MgRuSn₄ intermetallic in I4/mcm, biaxial ε∥ = +2.4%, (001) plane by PBE (remark: doubtful) → density of states within about 0.4 eV of the Fermi level 0.294 states/eV per atom, energy relative to the unstrained cell 11.92 meV/atom
CaPbF4 in R-3m, +2% biaxial strain in the (0001) plane, other dimensions held by PBEsol → static permittivity 19
lead tin niobium oxide Pb₂SnNb₃O₉ in P3̄m1, uniaxially strained by -1% along [112̄0] by PET-OMAD-S (machine-learned potential) → energy relative to the unstrained cell 0.406 meV/atom, uniaxial stress, positive in tension -0.993 GPa
strontium lead niobium oxide SrPbNb₂O₆ in P4/mmm, uniaxially strained by +1% along [001] by PBE → lattice constant a 4.056 Å, lattice constant c 8.249 Å, density 7.056 g/cm³, mean distance to the nearest neighbour 2.201 Å, shortest distance from O to its first shell of neighbours 2.028 Å, longest distance from O to its first shell of neighbours 2.091 Å
zirconium niobium oxide Zr₄NbO₁₀ in Immm by r²SCAN → energy of formation -3.4 eV per atom
copper rhodium oxide CuRh₂O₄ in Fd3̄m, biaxial ε∥ = +0.5%, (001) plane by MACE-MPA-0 (machine-learned potential) → volume 11 Å³ per atom [experiment: unstrained CuRh2O4 (I41/amd): volume 10.76 Å³/atom (295 K, diffraction)]
hafnium titanium vanadium oxide HfTiV₂O₈ in P2, external pressure of 4.5 GPa by PBEsol → lattice constant a 5.353 Å, lattice constant b 5.367 Å, lattice constant c 5.424 Å, density 5.579 g/cm³, mean distance to the nearest neighbour 1.905 Å, shortest distance from V to its first shell of neighbours 1.870 Å
Cd₂BVO₆ in R3 by r²SCAN (remark: doubtful) → hole mass (harmonic mean over directions) 2.595 m_e
aluminium nitride (AlN), +1% (101̄0) biaxial strain, out-of-plane dimension fixed by PBE → lowest optical phonon at the zone centre (negative if imaginary) 235.4 cm⁻¹, mean electronic relative permittivity 4.586 [experiment: unstrained AlN (P63mc): electronic permittivity 4.6]
BaCaRu2O6 in I-42m, on the lattice of SrCaRu2O6 by PBEsol → net moment 0.3 μB per atom
t-hafnium dioxide, biaxial ε∥ = +4.5%, (001) plane by rev-vdW-DF2 → energy relative to the unstrained cell 77.78 meV/atom, mean in-plane stress, positive in tension 23.49 GPa
titanium orthosilicate (TiSiO₄) in Cmmm by SCAN → mean electron mass 0.90 electron masses
SO₆I₂ in C2/c, under +1.5% shear between [010] and [100] by PBE+D3(BJ) → energy relative to the unstrained cell 0.461 meV/atom, shear stress 0.591 GPa
titanium tantalum niobium carbide Ti₃Ta₂NbC₆ in P3m1 by PET-MAD-S 1.6 (machine-learned potential) → energy of formation -0.9 eV per atom
MgSnO2 in P4mm by LDA → volume 15 Å³ per atom
BaTiO₂S in P4/mmm, external pressure of 7.5 GPa by PBEsol → change in volume -5.280 %